{"formula": "orthorhombic Ag₅AsS₄Br₂", "sg": "Amm2", "xc": "r2SCAN+rVV10", "mean atomic volume [Å3/atom]": 22.6}
{"formula": "rhombohedral LuHCl", "sg": "R3̄m", "xc": "vdW-DF3-opt2", "mean atomic volume [Å3/atom]": 16.8}
{"formula": "tetragonal Ba₂CdTe₂Cl₂", "sg": "P4̄m2", "xc": "r2SCAN+rVV10", "mean atomic volume [Å3/atom]": 32.8}
{"formula": "orthorhombic Na₂Si₂S₅", "sg": "Cmcm", "xc": "r2SCAN", "mean atomic volume [Å3/atom]": 23.5, "lab value": "volume = 23.18 Å³/atom (diffraction)"}